Calculations on Cd2O3Zn [No. 9] (pressure: 2.5 GPa) with r2SCAN yield a lowest zone-center optical phonon frequency (negative if imaginary) of 45.68 1/cm.

With PBEsol, we obtain for CaGa2N4Si [No. 121] (pressure: 6 GPa) (remark: without LO-TO splitting) an ω_max(Γ) of 865 1/cm.

With MS-B86bl, we obtain for Si2Ge3C [Imm2] (at 5 GPa) an atomic volume of 17.2 Å³/atom.

With r2SCAN, we obtain for HfN4VZr2 [No. 156] an electronic DOS in a window of about ±0.2 eV centered on the Fermi energy of 0.511 states/eV per atom.

With HSE12, we obtain for η-N2Ti3 [No. 166] an atomic volume of 10.9 Å³/atom.

With OFR2, we obtain for Pt5W [No. 189] (uniaxial ε_[1-100] = +3%, ε_⊥ = 0) an electronic DOS in a window of about ±0.2 eV centered on the Fermi energy of 1.096 states/eV per atom, a ΔE vs. the undeformed cell of 16.48 meV/atom and a uniaxial tensile stress (negative in compression) of 11.05 GPa.

Experiment gives unstrained GaN (P63mc) a volume of 11.52 Å³/atom (diffraction). Calculations on zinc-blende GaN [F-43m] (+1% biaxial strain in the (110) plane) with r2SCAN yield an atomic volume of 11.6 Å³/atom.

With optPBE-vdW, we obtain for CoRuW6 [No. 200] a formation enthalpy of 0.13 eV atom⁻¹.

Calculations on AlAsGa2Sb2 [No. 119] (under uniaxial strain of -2% in the [110] direction) with PET-OMat-S (machine-learned potential) yield an atomic volume of 22.2 Å³/atom.

Calculations on ordered In0.25Ga0.25Al0.5Sb0.75As0.25 [No. 8] with HSE06 yield an average distance from Sb to its 4 nearest neighbors of 2.690 angstrom and an average distance from As to its 4 nearest neighbors of 2.565 angstrom.

Calculations on ordered Zr0.5Ti0.5V5 [No. 12] with HISS yield a calculated band-gap energy of 0.00 eV.

Calculations on PtNi2Al [I-4m2] with HSE06 yield an electronic DOS in a window of about ±0.2 eV centered on the Fermi energy of 0.282 states/eV per atom, a spin polarization near the Fermi level of -13.30 % and a maximum local spin moment of 1.024 μB.

Calculations on ordered Si0.25Ge0.75N [No. 6] with HSE06 yield an atomic volume of 14.0 Å³/atom.

Calculations on Au4Zn [No. 139] with r2SCAN+D4+SOC yield an atomic volume of 16.4 Å³/atom.

Calculations on GePdZr [No. 186] with PBEsol yield a single-crystal elastic constant C33 of 201.8 GPa, a single-crystal elastic constant C44 of 74.92 GPa, a ħω_p (directional average) of 2.351 eV, an ω_p (basal plane) of 2.531 eV, a Drude plasma energy ħω_p along the c axis of 1.941 eV and a (ρλ)_avg over directions of 36.36 10⁻¹⁶ Ω m².

Experiment gives CoSe (P63/mmc) a volume of 15.12 Å³/atom (diffraction). Calculations on CoSe [No. 194] with PET-OMAD-S (machine-learned potential) yield an atomic volume of 13.9 Å³/atom.

With PBEsol, we obtain for half-Heusler LiPZn (-3% (111) biaxial strain, out-of-plane dimension fixed) a ΔE vs. the undeformed cell of 18.58 meV/atom and a ⟨σ_∥⟩ (tension positive) of -6.427 GPa.

Calculations on CsK2InCl6 [R3] (+1% biaxial strain in the (0001) plane) with HSE06 yield a calculated band-gap energy of 5.22 eV.

As measured, Si2V (P6222) has a resistivity of 66 μΩ cm (hexagonal). Calculations on hexagonal Si2V with PBEsol yield an electron-phonon resistivity at 300 K of 47.6 micro-ohm cm.

Calculations on CsRbTeZn [No. 216] with WC yield a lowest zone-center optical phonon frequency (negative if imaginary) of 46.21 1/cm.

With r2SCAN, we obtain for GeSSb2 [No. 122] an electronic DOS in a window of about ±0.2 eV centered on the Fermi energy of 0.515 states/eV per atom.

Calculations on GaIr2Zn [No. 139] with r2SCAN yield an a of 4.252 angstrom, a lattice constant c of 6.023 angstrom, a crystal density of 15.85 g/cm³, a mean nearest-neighbor separation of 2.605 angstrom and an average distance from Ga to its 8 nearest neighbors of 2.605 angstrom.

With HSE06, we obtain for K2O3Pd [No. 12] an atomic volume of 13.9 Å³/atom.

With LDA, we obtain for AuRuSi2Sr2 [No. 115] an electronic DOS in a window of about ±0.2 eV centered on the Fermi energy of 0.411 states/eV per atom.

Calculations on CaLuZn [No. 107] (in the CaLaZn lattice) with r2SCAN yield an electron-phonon resistivity at 300 K of 32.2 micro-ohm cm.

Measurements on unstrained CuGaO2 (R-3m) find a band gap of 2.55 eV (powder, optical absorption). Calculations on delafossite CuGaO2 (+1% biaxial strain parallel to (10-10)) with PBEsol yield a calculated band-gap energy of 0.81 eV.

Calculations on Lu2Mn3NiGe4 [C222] with r2SCAN (remark: doubtful) yield a lowest zone-center optical phonon frequency (negative if imaginary) of 74.58 1/cm.

With r2SCAN, we obtain for Sr3Sc2Li2O5Se2 [I4/mmm] a crystal density of 4.362 g/cm³, a mean nearest-neighbor separation of 2.317 angstrom, an a of 4.118 angstrom, a lattice constant c of 27.15 angstrom and an average Li-site bond length (4 nearest neighbors) of 2.561 angstrom.

Calculations on Mo2NiPt [No. 139] with HSE06 yield a calculated band-gap energy of 0.00 eV.

With r2SCAN, we obtain for CMoN2Nb3 [No. 44] an atomic volume of 11.8 Å³/atom.

Calculations on MgZn4Te5 [I-4m2] with PBEsol (remark: without LO-TO splitting) yield an ω_max(Γ) of 294 1/cm.

With HSE06+D3(BJ), we obtain for PoSe4Te [No. 10] (shear strain of +5.4% between the [100] and [010] directions) a calculated band-gap energy of 0.51 eV.